| Crystal | Space group | Theory | Mean atomic volume [Å3/atom] | expt. |
|---|---|---|---|---|
| cubic CsCuTeS3 | P2_13 | r2SCAN+rVV10 | 31 | - |
| BiCl3 | R-3c | r2SCAN meta-GGA | 30 | BiCl3 (Pna21): volume 27.58 Å³/atom (diffraction) |
| rhombohedral Ba2MgB6O12 | R-3 | HSE06 hybrid DFT | 12 | volume 11.57 Å³/atom (293 K, diffraction) |
| Cs2CuVTe3S | Pbcm | r2SCAN meta-GGA | 37 | - |
| cubic MgCd | Pm-3m | r2SCAN meta-GGA | 21 | MgCd (Pmma): volume 21.31 Å³/atom (diffraction) |
| tetragonal Li2CuSb | P4/nmm | r2SCAN meta-GGA | 16 | - |
| Li2Mg2InGa3Al2Te8 | P21 | r2SCAN+rVV10 | 31 | - |
| Li2Hf6CON6 | Fm-3m | r2SCAN meta-GGA | 11 | - |
| Sr2NiH4 | Pnma | r2SCAN meta-GGA | 13 | - |
| orthorhombic Ta2BBi | Cmcm | r2SCAN meta-GGA | 19 | - |
| orthorhombic Ga4Al3Ge14P7 | Pmm2 | r2SCAN meta-GGA | 22 | - |
| monoclinic Cu4AlSi | P2_1/m | r2SCAN meta-GGA | 12 | - |